With SevenNet-0 (machine-learned potential), we obtain for CaPbTi2O6 [#25] a lowest optical-branch frequency at the BZ center (negative for an imaginary mode) of 76.29 cm^-1. With SevenNet-l3i5 (machine-learned potential), we obtain for NaEuCd2 [#123] a G_Hill of 8.16 GPa, an aggregate Young's modulus Y (VRH) of 20.79 GPa, a C11 of 23.99 GPa, a C12 of 12.28 GPa, a C13 of 10.59 GPa and a C33 of 22.85 GPa. With PBE+D3(BJ), we obtain for WReS3Se [#156] a cell volume per atom of 18 Å3/atom. Calculations on Ca3Mn2O7 [Cmc21] with PBE+U yield a cell volume per atom of 12 Å3/atom. As measured, it has a volume of 11.10 Å³/atom (298 K, diffraction). Calculations on Cd4SSe3 [Cm] (+3% uniaxial strain along [010], other dimensions held) with DFT (PBEsol) yield a hole effective mass mh* harmonically averaged over directions of 0.179 m₀, a strain energy of 5.273 meV/atom and a uniaxial stress σ (positive in tension) of 2.214 GPa. Calculations on Ta2B [I4/mcm] with revTPSS yield a D(E) averaged from about 0.2 eV below to about 0.2 eV above EF of 0.463 states/eV per atom. With LDA (VWN), we obtain for lithium tetrabromogallate [#65] a calculated bandgap energy of 0.9 eV. With HSE06@PBE, we obtain for CdZnS2 [#160] (biaxially strained by -3% in the (0001) plane, cell otherwise fixed) a calculated minimum direct band gap of 2.335 eV. Calculations on NbWO4 [I-4m2] (+0.8% biaxial strain in the (001) plane) with MS2 yield a calculated bandgap energy of 0.0 eV. Calculations on Cd2SeTe [R3m] with DFT (r2SCAN) yield a G_Hill of 14.95 GPa, an aggregate Young's modulus Y (VRH) of 40.43 GPa, a C11 of 70.02 GPa, a C12 of 35.32 GPa and a C13 of 31.56 GPa. Calculations on LiFePO4 [Pnma] (-1% biaxial strain in the (001) plane) with DFT (PBEsol) (remark: not the ground state) yield a highest spin moment of any atom of 3.579 μB, a strain energy of 1.561 meV/atom and a mean in-plane stress (negative in compression) of -2.111 GPa. As measured, unstrained LiFePO4 (olivine, Pnma) has an ordered moment of 3.93 μB (single crystal, for Fe, 10 K, single-crystal neutron diffraction). With hybrid DFT (HSE06), we obtain for SnSSe [I212121] a calculated bandgap energy of 2.2 eV. As measured, SnSSe (alloy, P-3m1) has a band gap of 1.59 eV (nanostructure, diffuse reflectance). With DFT (PBEsol), we obtain for CdIn2Se4 [P-42m] (-3.6% uniaxial strain along [100], other dimensions held) (remark: doubtful) a mean high-frequency relative permittivity of 8.318 and a polarization-averaged long-wavelength refractive index of 2.884. Calculations on anatase hafnia with DFT (PBE) yield a calculated minimum direct band gap of 4.677 eV. Measurements on HfO2 (phase not stated) find a smallest direct gap of 5.9 eV. With MACE-MPA-0 (machine-learned potential), we obtain for Sc2BiO4I [#123] a bulk modulus K of 84 GPa. With AM05, we obtain for WMoN2 [#164] (at 8 GPa) a D(E) averaged from about 0.2 eV below to about 0.2 eV above EF of 0.417 states/eV per atom and an average Fermi velocity of 7.734 10⁵ m/s. With DFT-LDA, we obtain for Ag2CoSnO4 [C2/m] (spins alternating (001) planes) (remark: doubtful: it includes the strain energy of another functional's geometry) an energy relative to the ferromagnetically initialized state of -4.41 meV per Co atom. With PBE+D3, we obtain for PbBi5 [#189] (at 3 GPa) (remark: doubtful) a D(E) averaged from about 0.2 eV below to about 0.2 eV above EF of 0.532 states/eV per atom. Calculations on barium iron tantalate [#123] (opposite spins on successive (001) layers) with DFT (PBE) yield a net magnetization of 0.0 μ_B/atom. Calculations on MgAg6Cl8 [Fm-3m] with DFT (PBEsol) (remark: doubtful) yield a static k value of 10. With DFT-LDA, we obtain for ZrSiC2 [#160] a calculated bandgap energy of 0.9 eV. Calculations on Au2AlSn [P-6m2] with DFT (PBEsol) yield a formation energy per atom of -0.3 eV/atom. With HSE06@PBE, we obtain for LiBO2 [P21/c] (-1.5% uniaxial strain along [001]) a calculated minimum direct band gap of 7.577 eV. In experiments on unstrained LiBO2 (P21/c), the optical gap is 7.56 eV (vacuum-UV transmission cutoff). With PBEsol0, we obtain for MgZn4O5 [#160] (biaxially strained by +1% in the (0001) plane, cell otherwise fixed) a calculated bandgap energy of 3.3 eV. Measurements on Zn0.8Mg0.2O (alloy, wurtzite, P63mc) find an optical gap of 3.75 eV (film, 300 K, nominal composition, Mg fraction 0.1725 by EDX, Tauc plot of absorption). With DFT-LDA, we obtain for CoPtNi6 [#225] a net magnetization of 0.7 μ_B/atom. Calculations on K5NaS3 [P-62m] with SevenNet-0 (machine-learned potential) yield a lowest optical-branch frequency at the BZ center (negative for an imaginary mode) of -43.71 cm^-1. Calculations on perovskite KMgF3 [Pm-3m] with DFT (PBE) yield a cell volume per atom of 13 Å3/atom. Experiment gives it a volume of 12.70 Å³/atom (diffraction). Calculations on an isolated sheet of HgSiS3 with rev-vdW-DF2 yield a N(EF) of 0.355 states/eV per atom. With PET-OMat-S+D3(BJ) (machine-learned potential), we obtain for In2PAs [#156] a bulk modulus K of 58 GPa. Calculations on C15 HfZn2 with DFT (PBEsol) yield a cell volume per atom of 16 Å3/atom. Experiment gives it a volume of 16.34 Å³/atom (diffraction). Calculations on cuprite-type silver(I) oxide (+0.8% axial strain in the [110] direction) with DFT (PBE) yield a mass density of 6.915 g/cc, an average nearest-neighbor distance of 2.083 Å, a distance from oxygen to the closest atom in its first coordination shell of 2.082 Å, a maximum distance from O to its first-shell neighbors of 2.084 Å and a mean ε_trans of -0.398 %. As measured, unstrained Ag2O (cubic, Pn-3m) has a density of 7.143 g/cm³ (289.8 K). Calculations on an isolated sheet of Bi2STe2 with DFT (PBEsol) (remark: doubtful) yield a hole effective mass mh* harmonically averaged over directions of 0.566 m₀.